We ran r2SCAN meta-GGA on the neutral Pt vacancy (VPt) in Li2Pt in P6/mmm (Pt-rich conditions) and found that its E_form is 2.4 eV. We ran r²SCAN+rVV10 on K2NiF4-type C2S and found that its γ_(001) for the most stable termination is 1.081 J/m^2. When CdCsPrTe3 in Cmcm is calculated with HSE06+D3 (remark: 4f levels left out), the calculated energy gap is 2.0 eV. When NiWO4 in P2/c (start: r²SCAN) is calculated with G₀W₀@r²SCAN, the r2SCAN+G0W0 band gap is 3.48 eV, the smallest same-spin direct gap from G0W0 on top of r²SCAN is 3.55 eV, the splitting between majority- and minority-spin conduction band minima in r²SCAN-based G0W0 is 0.00 eV and the VBM spin splitting from G0W0 with an r2SCAN starting point is 0.00 eV. Experimentally, it has a band gap of 2.97 eV (wolframite). We ran r2SCAN meta-GGA on an isolated As impurity in AsB24Ti11 in R-3m (remark: with the As on B) and found that its dopant solution energy is 3.44 eV, its dopant ΔH_sol at saturation is 4.37 eV, its volume change per dopant atom is 11.7 Å3 and its dopant–vacancy binding energy is 3.28 eV. When the (111) surface of Fe6Ga2B in Fm-3m is calculated with r2SCAN meta-GGA, the workfunction is 4.7 eV. We ran the study of a defect in HSE06 (with r²SCAN+rVV10's lattice and size correction) on an interstitial Ag atom (Ag_i) in palladium selenite in C2/m and found that its E_C − E_D (HSE06) is 0.65 eV and its HSE06 depth of the defect's deepest level from the nearer band edge is 0.65 eV. When strontium germanate in Pm-3m (start: r²SCAN) is calculated with GW (G₀W₀@r²SCAN), the calculated energy gap is 2.7 eV. In the lab, SrGeO3 (Pm-3m) shows a band gap of 2.7 eV (cubic perovskite). We ran r2SCAN meta-GGA on a neutral Sr vacancy in Sr2PdIn6 in P-3m1 (Sr-rich) and found that its E_form is 2.3 eV. We ran r²SCAN+rVV10 on Li2Ag5Cd5 in C2/m and found that its enthalpy of formation is -0.1 eV/atom. When diyttrium carbide electride in R-3m (ISPIN = 1) is calculated with r²SCAN+rVV10, the shear modulus of elasticity is 30.6 GPa and the E-modulus is 79.8 GPa. When a (01-12)-oriented surface of C3NbZr2 in P-3m1 is calculated with r2SCAN meta-GGA, the workfunction is 3.6 eV. We ran r2SCAN meta-GGA on the neutral Zn vacancy (VZn) in Ba2P2Zn in Ibam (Zn-rich conditions) and found that its E_form is 1.6 eV. When a (10-11)-oriented surface of Be2Hf in P6/mmm is calculated with r2SCAN meta-GGA, the ΔE_ads of undissociated H2O at the r²SCAN level is -1.12 eV. We ran r²SCANh on Ga8Mg16N32P7Sb in Cm and found that its calculated energy gap is 3.7 eV. We ran r2SCAN meta-GGA on MoSb2O6 in P-1 and found that its shear modulus of elasticity is 33 GPa and its E-modulus is 81 GPa.